compound & space group & case & functional & result & expt. \\
\hline
alpha-NaFeO2-type NaInO$_2$ & R-3m & cell parameters taken from CuInO$_2$ & DFT-PBE & effective mass of electrons 0.25 m0 & - \\
rock salt ScN & - & - & DFT-PBEsol & bulk modulus K 213 GPa & bulk modulus = 221 GPa (powder, synchrotron XRD in a diamond anvil cell to 53.9 GPa) \\